Formula; Space group; Case; Functional; Remark; Result; experimental value
monoclinic TeS2; C2; -; DFT-LDA; -; computed smallest direct gap 1.343 eV; -
rhombohedral Hg2Zn3S3Se2; R3m; -; HSE06 hybrid DFT; -; computed band gap 0.97 eV; -
orthorhombic TaFe3Ni2; Fmm2; -; SevenNet-l3i5 (machine-learned potential); doubtful: it relaxed to a cell whose proportions differ from the given one's by over 8%; volume 12.9 Å³ per atom; -
Mn2Fe4Al5Sn; Imm2; -; r2SCAN meta-GGA; -; volume 16.0 Å³ per atom; -
orthorhombic MnCo2Sn3; Cmmm; -; PET-OMat-S (machine-learned potential); -; "shear modulus (Hill average) 55.26 GPa; Young's modulus (Hill average) 139.1 GPa; Poisson's ratio (Hill average) 0.259; longitudinal speed of sound in a polycrystal 4.576 km/s; transverse speed of sound in a polycrystal 2.611 km/s; elastic Debye temperature 329.3 K"; -
cubic Na6OSI2; Fm-3m; -; DFT (PBEsol); without LO-TO splitting; highest zone-center phonon 351 cm⁻¹; -
tetragonal CaRh2TlGe; I4mm; at 5 GPa; SevenNet-0 (machine-learned potential); without LO-TO splitting; highest zone-center phonon 271 cm⁻¹; -
wurtzite MgTe; P63mc; +1.5% biaxial strain in the (0001) plane, other dimensions held; DFT (PBEsol); -; lowest optical phonon at the zone centre (negative if imaginary) 38.66 cm⁻¹; -
monoclinic Cs5H4F; C2/m; -; PET-MAD-S 1.6 (machine-learned potential); -; volume 31.0 Å³ per atom; -
rhombohedral Ga5AsSb4; R3m; -; AM05; doubtful: it includes the strain energy of another functional's geometry; formation energy -0.17 eV per atom; -
cubic AlIn3P4; Pm-3m; -; DFT-LDA; without LO-TO splitting; highest zone-center phonon 292 cm⁻¹; -
trigonal Pt3In2Cu; P-3m1; -; PET-OMAD-S (machine-learned potential); -; "shear modulus (Hill average) 36.87 GPa; Young's modulus (Hill average) 102.8 GPa; elastic constant C11 183.8 GPa; elastic constant C12 131.3 GPa; elastic constant C13 145.7 GPa; elastic constant C33 284.2 GPa"; -
tetragonal Sr2Fe2OS2Cl2; I4/mmm; -; DFT (PBEsol); without LO-TO splitting; highest zone-center phonon 355 cm⁻¹; -
tetragonal Bi3O4Br; P4/mmm; -; SevenNet-0 (machine-learned potential); -; volume 18.8 Å³ per atom; Bi3O4Br (Pnna): volume = 19.23 Å³/atom (diffraction)
Pb4SnS4Se; R-3m; -; HSE06 hybrid DFT; doubtful; electron effective mass 0.15 electron masses; -
hexagonal AlB2; P6/mmm; +0.5% uniaxial strain along [0001]; HISS; without LO-TO splitting; highest zone-center phonon 1042 cm⁻¹; unstrained AlB2 (hexagonal AlB2-type, P6/mmm): highest zone-centre phonon = 980 cm⁻¹ (Raman scattering)